First-principles data

Task: estimate the DFT (PBEsol) result for the monoclinic SnZnGe2O6 (001) surface [C2/c, monoclinic] (t_film = 10.6 Å).
Answer: calculated smallest direct gap 2.580 eV

Task: estimate the vdW-DF3-opt1 result for monoclinic GeSi2O6 [C2/c, monoclinic].
Answer: calculated smallest direct gap 4.741 eV

Q: What does HSE06 hybrid DFT give for the orthorhombic BaCdO2 (001) surface [Pnma, orthorhombic] (t_film = 17.9 Å)?
A: The calculated smallest direct gap is 2.562 eV.

Q: What does BEEF-vdW give for a 2D sheet of monoclinic Zr4SnSe10 [C2/m, monoclinic] (1-layer)?
A: The calculated smallest direct gap is 0.717 eV.

Q: What does DFT-LDA give for a 2D sheet of rhombohedral MoSSe [R3m, rhombohedral] (1-layer)?
A: The calculated smallest direct gap is 1.699 eV.

Q: What does DFT (PBEsol) give for the tetragonal Na2AgPO4 (100) surface [I-42m, tetragonal] (t_film = 12.1 Å)?
A: The calculated smallest direct gap is 0.683 eV.

Task: estimate the HSE06 hybrid DFT result for the monoclinic PbSnO3 (100) surface [C2/m, monoclinic] (t_film = 12.5 Å).
Answer: calculated smallest direct gap 3.182 eV
When bulk PbSnO3 (Fd-3m) is measured, the band gap is 2.8 eV (powder, UV-vis diffuse reflectance).

Task: estimate the HSE06 hybrid DFT result for the orthorhombic NaAuO2 (100) surface [Cmcm, orthorhombic] (t_film = 5.4 Å).
Answer: calculated smallest direct gap 2.764 eV

Q: What does HISS give for the monoclinic LaSeO3F (001) surface [P21/m, monoclinic] (t_film = 20.1 Å)?
A: The calculated smallest direct gap is 6.187 eV.

Task: estimate the HISS result for the tetragonal Rb2AgAuH6 (100) surface [I4/mmm, tetragonal] (t_film = 5.8 Å).
Answer: calculated smallest direct gap 4.383 eV

Task: estimate the mBEEF result for the tetragonal Rb2HgGeSe4 (100) surface [I-4, tetragonal] (t_film = 15.5 Å).
Answer: calculated smallest direct gap 1.723 eV

Task: estimate the HSE06 hybrid DFT result for MgHg2Te3 [Cmc21].
Answer: calculated smallest direct gap 1.067 eV and hole mass (harmonic mean over directions) 0.229 m_e